{"formula": "O3PdSe", "case": "two-dimensional crystal", "xc": "DFT (PBEsol)", "EA [eV]": 4.15}
{"formula": "Hf2WMo2C5", "sg": "R-3m", "case": "-3% biaxial strain in the (0001) plane, other dimensions held", "xc": "DFT (PBE)", "density of states within about 0.2 eV of the Fermi energy [states/eV per atom]": 0.448}
{"formula": "orthorhombic ordered In0.75Al0.25N", "sg": "Pmm2, #25", "xc": "PET-OMAD-S+D3(BJ) (machine-learned potential)", "bulk modulus B0 [GPa]": 153}
{"formula": "cubic NiSiV", "sg": "F-43m, #216", "xc": "DFT (PBEsol)", "formation energy per atom [eV atom⁻¹]": -0.35}
{"formula": "trigonal CGe2Sn", "sg": "P3m1, #156", "xc": "PET-OMAD-S (machine-learned potential)", "remark": "doubtful: it includes the strain energy of another functional's geometry", "formation energy per atom [eV atom⁻¹]": 0.48}
{"formula": "ferroelectric LiNbO3", "sg": "R3c, #161", "lab value": "volume = 10.62 Å³/atom (300 K, diffraction)", "xc": "SevenNet-l3i5+D3(BJ) (machine-learned potential)", "average volume per atom [Å³ per atom]": 10.8}
{"formula": "tetragonal H2RbTl", "sg": "P4/mmm, #123", "xc": "r2SCAN meta-GGA", "remark": "without LO-TO splitting", "ω_max(Γ) [cm⁻¹]": 736}
{"formula": "orthorhombic PtTh", "sg": "Cmcm, #63", "xc": "MACE-MPA-0 (machine-learned potential)", "formation energy per atom [eV atom⁻¹]": -1.21}